Within PBEsol, TiAg in No. 221 is found to have a bulk modulus of 125 GPa.

Within MACE-MPA-0+D3(BJ) (machine-learned potential), NbSBr2 in C2 is found to have a bulk modulus of 26 GPa.

rock-salt InN in Fm-3m was studied in r2SCAN, where its bulk modulus equals 186 GPa. Measurements on it find a bulk modulus of 170 GPa.

Within PBEsol, TiNb4 in No. 12 is found to have a bulk modulus of 168 GPa.

Within rev-vdW-DF2, TeAsCl in No. 156 is found to have a bulk modulus of 32 GPa.

Ba2CdWO6 in Fm-3m (on the lattice of Ba2ZnWO6) was studied in SevenNet-l3i5 (machine-learned potential), where its bulk modulus equals 177 GPa.

Cu was studied in EAM (force field), where its bulk modulus equals 138 GPa. In the lab, it shows a bulk modulus of 139 GPa (single crystal, from elastic constants).

Within SevenNet-l3i5 (machine-learned potential), ZrCo5 in No. 216 is found to have a bulk modulus of 189 GPa.

Ti2Cu2GeSiSb2 in No. 115 was studied in r2SCAN, where its bulk modulus equals 107 GPa.

Within r2SCAN, AuGaClBr3 in No. 1 is found to have a bulk modulus of 5 GPa.

NiAs-type NbS was studied in vdW-DF2, where its bulk modulus equals 139 GPa.

Within r2SCAN, Ir3Pt4Cu in No. 123 (cell parameters taken from Co3Pt4Cu) is found to have a bulk modulus of 424 GPa.

InAlO3 in R3c was studied in MACE-MPA-0+D3(BJ) (machine-learned potential), where its bulk modulus equals 173 GPa.

Within rev-vdW-DF2, HfZr2S6 in No. 162 (cell parameters taken from HfTi2S6) is found to have a bulk modulus of 64 GPa.

Within SevenNet-0 (machine-learned potential), LiLu2OsO6 in No. 14 is found to have a bulk modulus of 94 GPa.

Within optB88-vdW, LiVPtZn in No. 216 is found to have a bulk modulus of 142 GPa.

Within PET-OMAD-S (machine-learned potential), Zr3CP in Cmcm is found to have a bulk modulus of 153 GPa.

Within PBEsol, LaRh3B in No. 221 is found to have a bulk modulus of 186 GPa.

AgAlPbS4 in No. 5 was studied in PET-OMAD-S (machine-learned potential), where its bulk modulus equals 26 GPa.

Within PBEsol, MnFeCoNi in No. 119 is found to have a bulk modulus of 240 GPa.

Cs3Cu2I in No. 123 (cell parameters taken from Cs3Au2I) was studied in vdW-DF2, where its bulk modulus equals 10 GPa.

Within PBEsol, Li3BrI2 in No. 44 is found to have a bulk modulus of 18 GPa.

Within PET-OMAD-S (machine-learned potential), Pb6SnSTe6 in No. 160 is found to have a bulk modulus of 42 GPa.

Within PBEsol, Nb2TiMo in No. 123 is found to have a bulk modulus of 178 GPa.

Y2Pd2O5 in P42/m (on the lattice of Y2Co2O5) was studied in PBEsol, where its bulk modulus equals 237 GPa.

CuPd4In in No. 65 was studied in r2SCAN, where its bulk modulus equals 162 GPa.

Within PET-MAD-S 1.6 (machine-learned potential), ZrPdAl in No. 74 is found to have a bulk modulus of 140 GPa.

TaWMo4RhIr in No. 25 was studied in MACE-MPA-0 (machine-learned potential), where its bulk modulus equals 285 GPa.

Within r2SCAN, SrPbHgO2Cl2 in No. 8 (cell parameters taken from BaPbHgO2Cl2) is found to have a bulk modulus of 25 GPa.

YAg5 in No. 12 (cell parameters taken from ScAg5) was studied in SevenNet-0 (machine-learned potential), where its bulk modulus equals 112 GPa.

VRhCoPd in Pmmm was studied in MACE-MPA-0 (machine-learned potential), where its bulk modulus equals 212 GPa.

Within PBEsol, W2GaC in No. 194 is found to have a bulk modulus of 223 GPa.